| compound | space group | case | measured | method | remark | volume [Å³ per atom] |
|---|---|---|---|---|---|---|
| AuTeI | #14 | - | volume = 32.36 Å³/atom (diffraction) | SevenNet-0+D3(BJ) (machine-learned potential) | doubtful: it relaxed to a cell whose proportions differ from the given one's by over 8% | 30.2 |
| Sn2Si3C4Ge | R3m | - | - | MACE-MPA-0 (machine-learned potential) | - | 14.8 |
| MnI2 | #12 | -1.6% axial strain in the [010] direction | - | DFT (LDA) | - | 30.7 |
| RbLuSeTe | #25 | - | - | PET-OMat-S (machine-learned potential) | - | 44.6 |
| PbGe2C | #187 | - | - | AM05 | - | 20.7 |
| NaGa4 | #139 | -3.6% (001) biaxial strain | unstrained NaGa4 (I4/mmm): volume = 19.96 Å³/atom (diffraction) | DFT-PBE | - | 19.9 |
| Cd2Cu3S3Se2 | #160 | - | - | MACE-MPA-0 (machine-learned potential) | - | 22.4 |
| TaNb5C6 | #174 | +2% (0001) biaxial strain | - | DFT-PBEsol | - | 12.2 |
| YScIn2N4 | #8 | +2% (100) biaxial strain | - | DFT (r2SCAN) | - | 13.3 |
| CdZnS2 | P-6m2 | - | - | rVV10 | - | 25.5 |
| 3R-CuInO2 | - | -0.8% (10-10) biaxial strain | unstrained CuInO2 (R-3m): volume = 13.60 Å³/atom (diffraction) | DFT-PBE | - | 14.2 |
| ordered Hf0.75Ti0.25O2 | #215 | - | - | DFT-PBEsol | - | 10.6 |